According to PET-OMat-S (machine-learned potential), tetragonal ThInTe in P4/nmm has a volume of 30.1 A^3/atom. According to DFT (PBE), YPb2BiO6 in Fm-3m has a heat of formation of -1.56 eV atom⁻¹. According to PET-OMAD-S (machine-learned potential), trigonal Pt3Bi2 in P-3m1 has a volume of 21.4 A^3/atom. At the DFT (PBE) level, tetragonal GeSi4C5 in I-4 shows a harmonic mean of the directional hole effective masses of 0.471 m₀. At the WC level, trigonal TaNbC in P3m1 shows a computed band gap of 0.00 eV. According to GFN1-xTB (tight binding), tsumoite (bismuth monotelluride) has a volume of 30.9 A^3/atom. When BiTe (P-3m1) is measured, the volume is 33.94 Å³/atom (diffraction). At the DFT-LDA level, monoclinic ZrSnS2Se2 in Pm (biaxially strained by +3.6% in the (100) plane) shows a volume of 23.9 A^3/atom. According to DFT (PBE), SnGe4 in I-4m2 (+0.75% shear strain between [100] and [001]) has a mean density of states in a window of roughly ±0.2 eV centred on EF of 0.066 states/eV per atom, an energy relative to the unstrained structure of 0.176 meV/atom and a shearing stress of 0.302 GPa.